{"compound": "EuPb3", "space_group": "Pm-3m, No. 221", "method": "LDA", "remark": "not the ground state; doubtful", "mean density of states in a window of roughly ±0.2 eV centred on EF [states/eV per atom]": 0.429, "mean Fermi velocity ⟨vF⟩ [10⁵ m/s]": 3.952, "near-EF spin polarization [%]": 12.85}
{"compound": "Ag2CuSn", "space_group": "P2_1/m, No. 11", "system": "(010) in-plane biaxial strain of -2.25%", "method": "SCAN", "mean density of states in a window of roughly ±0.2 eV centred on EF [states/eV per atom]": 0.245}
{"compound": "ZnGeN2 (zinc germanium nitride)", "space_group": "P-6m2, No. 187", "method": "rev-vdW-DF2", "mean density of states in a window of roughly ±0.2 eV centred on EF [states/eV per atom]": 0.417}
{"compound": "Au5Zn", "space_group": "R32", "method": "PBE", "mean density of states in a window of roughly ±0.2 eV centred on EF [states/eV per atom]": 0.285}
{"compound": "In3Au", "space_group": "Fm-3m, No. 225", "method": "LDA", "mean density of states in a window of roughly ±0.2 eV centred on EF [states/eV per atom]": 0.387}
{"compound": "Tl2CO", "space_group": "P3m1, No. 156", "method": "optB86b-vdW", "mean density of states in a window of roughly ±0.2 eV centred on EF [states/eV per atom]": 0.225, "mean Fermi velocity ⟨vF⟩ [10⁵ m/s]": 4.252}
{"compound": "VNbSe4", "space_group": "Cmmm, No. 65", "system": "+2% biaxial (001) strain at constant perpendicular cell length", "method": "PBE", "mean density of states in a window of roughly ±0.2 eV centred on EF [states/eV per atom]": 0.741, "near-EF spin polarization [%]": 19.19, "maximum local spin moment [Bohr magnetons]": 0.808}
{"compound": "VMo2Si6", "space_group": "Fmmm, No. 69", "system": "(100) in-plane biaxial strain of +1.5%", "method": "PBE", "mean density of states in a window of roughly ±0.2 eV centred on EF [states/eV per atom]": 0.358, "strain energy [meV per atom]": 8.855, "mean in-plane stress (negative in compression) [GPa]": 6.860}
{"compound": "CsCl-type NiMn", "method": "WC", "mean density of states in a window of roughly ±0.2 eV centred on EF [states/eV per atom]": 0.750, "near-EF spin polarization [%]": -65.15, "maximum local spin moment [Bohr magnetons]": 3.432}
{"compound": "Re2SSe3", "system": "sheet", "method": "r2SCAN", "mean density of states in a window of roughly ±0.2 eV centred on EF [states/eV per atom]": 0.265}
{"compound": "Co", "space_group": "Fm-3m", "system": "+1.5% uniaxial strain along [111], other dimensions held", "observed": "Co (cubic close-packed (fcc), nanocrystalline, Fm-3m): ordered moment = 1.8 μB (film, 21.6 nm, for Co, 300 K, SQUID magnetometry)", "method": "LDA", "mean density of states in a window of roughly ±0.2 eV centred on EF [states/eV per atom]": 1.259, "mean Fermi velocity ⟨vF⟩ [10⁵ m/s]": 3.468, "near-EF spin polarization [%]": -54.97, "maximum local spin moment [Bohr magnetons]": 1.503, "strain energy [meV per atom]": 3.716, "stress along the uniaxial loading direction (positive for tension) [GPa]": 7.049}
{"compound": "rock-salt aluminum arsenide", "space_group": "Fm-3m, No. 225", "method": "PBE+D3(BJ)", "mean density of states in a window of roughly ±0.2 eV centred on EF [states/eV per atom]": 0.390, "mean Fermi velocity ⟨vF⟩ [10⁵ m/s]": 7.571}
{"compound": "CuO", "space_group": "P63mc", "method": "PBEsol", "mean density of states in a window of roughly ±0.2 eV centred on EF [states/eV per atom]": 1.117, "mean Fermi velocity ⟨vF⟩ [10⁵ m/s]": 2.399}
{"compound": "MgCu2-type Au2Na", "system": "at the lattice parameters of Au2Pb", "method": "LDA", "mean density of states in a window of roughly ±0.2 eV centred on EF [states/eV per atom]": 0.257}
{"compound": "Hg3Sb", "space_group": "Pmmm, No. 47", "method": "PBE", "mean density of states in a window of roughly ±0.2 eV centred on EF [states/eV per atom]": 0.426, "mean Fermi velocity ⟨vF⟩ [10⁵ m/s]": 9.108}
{"compound": "InB3N4", "space_group": "P-6m2, No. 187", "method": "r2SCAN+rVV10", "remark": "doubtful", "mean density of states in a window of roughly ±0.2 eV centred on EF [states/eV per atom]": 0.108}